Simulation summary

With r2SCAN+rVV10, we obtain for Cs3CoSe3 (P-1) a computed smallest valence-to-conduction band separation at the same k-point of 0.82 eV.
With hybrid DFT (HSE06), we obtain for magnesium tetrahydroaluminate (P2, monoclinic) a computed smallest valence-to-conduction band separation at the same k-point of 4.82 eV.
With DFT (r2SCAN), we obtain for Cr2WO6 (P-31m) a computed smallest valence-to-conduction band separation at the same k-point of 1.60 eV.
Calculations on Y4CdS7 (Cm, monoclinic) with r2SCANh yield a computed smallest valence-to-conduction band separation at the same k-point of 2.43 eV, a density ρ of 4.25 g/cm³ and an energy above the convex hull of competing phases of 39 meV per atom. In the lab, Y4CdS7 (monoclinic, C2/m) shows a density of 4.15 g/cm³ (directly measured density).
Calculations on CuBS2 (P-4m2) with r2SCANh yield a computed smallest valence-to-conduction band separation at the same k-point of 1.79 eV, a density ρ of 4.08 g/cm³ and an energy above the convex hull of competing phases of 97 meV per atom. When CuBS2 (I-42d) is measured, the band gap is 3.61 eV (powder, UV-Vis diffuse reflectance).
Calculations on K2Ag4S3 (C2/m, monoclinic) with hybrid DFT (HSE06) yield a computed smallest valence-to-conduction band separation at the same k-point of 0.88 eV.
Calculations on Cu2SnS3 (Cc) with HSEsol yield a computed smallest valence-to-conduction band separation at the same k-point of 0.75 eV, a density ρ of 4.83 g/cm³ and an energy above the convex hull of competing phases of -20 meV per atom. In the lab, it shows a density of 4.708 g/cm³ (monoclinic, X-ray density).
With r2SCAN0, we obtain for cesium fluoroborate (F-43m, cubic) a computed smallest valence-to-conduction band separation at the same k-point of 10.82 eV, a density ρ of 3.27 g/cm³ and an energy above the convex hull of competing phases of 17 meV per atom. When CsBF4 (barite type, Pnma) is measured, the density is 3.305 g/cm³.
Calculations on Cs3AgAu2Sb2 (C2/m, monoclinic) with hybrid DFT (HSE06) yield a computed smallest valence-to-conduction band separation at the same k-point of 1.78 eV.
Calculations on Li5ReN4 (Pmmn) with hybrid DFT (HSE06) yield a computed smallest valence-to-conduction band separation at the same k-point of 4.08 eV.
Calculations on RbBeF3 (Pnma) with hybrid DFT (HSE06) yield a computed smallest valence-to-conduction band separation at the same k-point of 9.25 eV.
Calculations on Pd2SBr2 (I41/amd, tetragonal) with hybrid DFT (HSE06) yield a computed smallest valence-to-conduction band separation at the same k-point of 2.31 eV.